Computed values

Formula; Symmetry; Case; Theory; Remark; Result; experiment
Ba2CN2BrI; Cm; neutral Br vacancy, 28-atom cell; evGW0@r2SCAN; -; "computed width of the largest electronic gap close to EF 3.127 eV; computed energy gap between occupied and unoccupied states 1.731 eV"; -
barium nickelate (BaNiO3); P6_3mc, #186; Re on the Ni site, 1 in every 6 substituted; BEEF-vdW; -; "computed width of the largest electronic gap close to EF 0.417 eV; computed energy gap between occupied and unoccupied states 0.000 eV"; -
Mg4Sc4Sn4PN11; P1, #1; long dopant–dopant distance; HSE06; -; "computed width of the largest electronic gap close to EF 2.657 eV; computed energy gap between occupied and unoccupied states 2.657 eV; pair interaction energy E_int (negative values indicate attraction) -0.757 eV"; -
palladium(II) oxychloride (Pd2OCl2); I4_1/amd, #141; N on the O site, 25% N-doped; LDA; -; "computed width of the largest electronic gap close to EF 0.945 eV; computed energy gap between occupied and unoccupied states 0.000 eV"; -
cobalt metaborate (CoB2O4); C2/c, #15; -; PBEsol; not the ground state; "computed width of the largest electronic gap close to EF 2.192 eV; computed energy gap between occupied and unoccupied states 0.038 eV"; -
In2AlP2As; P3m1, #156; Zn on the In site (site 1 of 4), 1 in every 16 substituted; r2SCAN+D3(BJ); -; "computed width of the largest electronic gap close to EF 1.081 eV; computed energy gap between occupied and unoccupied states 0.000 eV"; -
Ga2AlNP2; Cm, #8; neutral interstitial Ga, 36 atoms per supercell; HSE06; -; "computed width of the largest electronic gap close to EF 0.390 eV; computed energy gap between occupied and unoccupied states 0.000 eV"; -
Pb3SSeTe; P2_1/m, #11; I on the Se site, 1 in every 4 substituted; revTPSS; -; "computed width of the largest electronic gap close to EF 0.891 eV; computed energy gap between occupied and unoccupied states 0.000 eV"; -
LiRuBi2O6; R3, #146; -; N12-SX; not the ground state; "computed width of the largest electronic gap close to EF 1.410 eV; computed energy gap between occupied and unoccupied states 1.410 eV; maximum atom-resolved spin moment 2.010 μB"; -
wolframite-type ScNbO4; P2/c; Hf substituting for Nb, 1 in 4; PBEsol; -; "computed width of the largest electronic gap close to EF 3.483 eV; computed energy gap between occupied and unoccupied states 0.000 eV"; undoped ScNbO4 (monoclinic wolframite-type, P2/c): band gap 4.8 eV (powder, UV-vis diffuse reflectance)
Pb2Sn3HgS6; P1, #1; neutral Hg antisite on the Pb site (site 2 of 2), 36 atoms per supercell; PBEsol; -; "computed width of the largest electronic gap close to EF 0.283 eV; computed energy gap between occupied and unoccupied states 0.283 eV"; -
CdZn3S2Se2; Pm; neutral Se vacancy (next to 4 Zn), 32-atom cell; r2SCAN; -; "computed width of the largest electronic gap close to EF 2.196 eV; computed energy gap between occupied and unoccupied states 2.196 eV"; -
Mg3InAlO6; R3m, #160; -; HSE12s; -; "computed width of the largest electronic gap close to EF 4.595 eV; computed energy gap between occupied and unoccupied states 4.595 eV"; -
SnGeSiO6; P312, #149; neutral O-site vacancy, 27 atoms per supercell; HSE06; -; "computed width of the largest electronic gap close to EF 2.610 eV; computed energy gap between occupied and unoccupied states 2.610 eV"; -
α-cadmium diphosphide; -; -; PBEsol; doubtful: the k-points may have missed a band edge, or a crossing of bands; "computed width of the largest electronic gap close to EF 1.452 eV; computed energy gap between occupied and unoccupied states 1.452 eV"; CdP2 (phase not stated): band gap 1.93 eV (approximate)
MgLaNO; Pca2_1, #29; neutral Mg antisite on the La site, 32 atoms per supercell; PBEsol; -; "computed width of the largest electronic gap close to EF 1.746 eV; computed energy gap between occupied and unoccupied states 0.000 eV"; -
BaScAgS2Se; Cmcm, #63; Co on the Ag site, 1 in every 6 substituted; B3LYP; doubtful; computed width of the largest electronic gap close to EF 1.775 eV; -
Cs5F4Cl; C2/m, #12; neutral F-site vacancy (site 1 of 2), 30 atoms per supercell; HSE06; -; "computed width of the largest electronic gap close to EF 5.141 eV; computed energy gap between occupied and unoccupied states 0.558 eV; total spin moment per cell 1 μB; maximum atom-resolved spin moment 0.018 μB"; -
tricalcium aluminate (Ca3Al2O6); I4/mmm, #139; S on the O site (next to 1 Al), 1 in every 30 substituted; CAM-B3LYP; -; "computed width of the largest electronic gap close to EF 7.537 eV; computed energy gap between occupied and unoccupied states 7.537 eV"; -
Ti2PtNiGe2; P-4m2, #115; -; AM05; -; "computed width of the largest electronic gap close to EF 0.363 eV; computed energy gap between occupied and unoccupied states 0.363 eV"; -
ZrTi2O6; C2, #5; -; DD-r2SCANH; -; "computed width of the largest electronic gap close to EF 7.271 eV; computed energy gap between occupied and unoccupied states 7.271 eV"; -
K3NbSe2Te2; Fmm2, #42; As on the Te site, 1 in every 8 substituted; HSE06; -; "computed width of the largest electronic gap close to EF 0.930 eV; computed energy gap between occupied and unoccupied states 0.810 eV; total spin moment per cell 1 μB; maximum atom-resolved spin moment 0.392 μB"; -
CsRbS2; Imm2; Se substituting for S, 12.5% Se; HSE06; -; "computed width of the largest electronic gap close to EF 2.653 eV; computed energy gap between occupied and unoccupied states 2.653 eV"; -
InGaP2; Cm; -; vdW-DF-C09; -; "computed width of the largest electronic gap close to EF 1.035 eV; computed energy gap between occupied and unoccupied states 1.035 eV"; InGaP2 (alloy, F-43m): band gap 1.9 eV (295 K)
perovskite potassium nickel trifluoride; -; neutral Ni-site vacancy, 40 atoms per supercell; r2SCAN; -; "computed width of the largest electronic gap close to EF 1.741 eV; computed energy gap between occupied and unoccupied states 0.000 eV"; undoped KNiF3 (cubic perovskite, Pm-3m): band gap 6.2 eV (approximate value)
MgCd2HgTe4; Pm, #6; neutral interstitial Mg, 32 atoms per supercell; sX-LDA; -; "computed width of the largest electronic gap close to EF 0.925 eV; computed energy gap between occupied and unoccupied states 0.925 eV"; -
Zr3GeO8; I-42m, #121; Hf on the Zr site (8-fold site), 1 in every 6 substituted; mBJ; -; "computed width of the largest electronic gap close to EF 5.114 eV; computed energy gap between occupied and unoccupied states 5.114 eV"; -
GaAl5P6; R3, #146; -; evGW0@r2SCAN; -; "computed width of the largest electronic gap close to EF 2.654 eV; computed energy gap between occupied and unoccupied states 2.654 eV"; -
CaPb2SnTe4; P2/m, #10; neutral Te-site vacancy (next to 1 Ca, 3 Pb and 2 Sn), 32 atoms per supercell; DD-PBE0; -; "computed width of the largest electronic gap close to EF 0.783 eV; computed energy gap between occupied and unoccupied states 0.783 eV"; -
orthorhombic copper germanate; Pmma, #51; Zn on the Ge site, 1 in every 8 substituted; HISS; not the ground state; "computed width of the largest electronic gap close to EF 2.100 eV; computed energy gap between occupied and unoccupied states 1.475 eV; total spin moment per cell 6 μB; maximum atom-resolved spin moment 0.803 μB"; undoped CuGeO3 (orthorhombic chain germanate, Pmma): band gap 3.5 eV (optical absorption)
ordered In0.75Al0.25As; Amm2, #38; Mg on the In site (site 1 of 2), 1 in every 12 substituted; HSE06; -; "computed width of the largest electronic gap close to EF 0.927 eV; computed energy gap between occupied and unoccupied states 0.000 eV"; -
MgCdZn3Te5; Imm2, #44; Br on the Te site (site 4 of 5), 20% Br-doped; HSE06; -; "computed width of the largest electronic gap close to EF 1.500 eV; computed energy gap between occupied and unoccupied states 0.000 eV"; -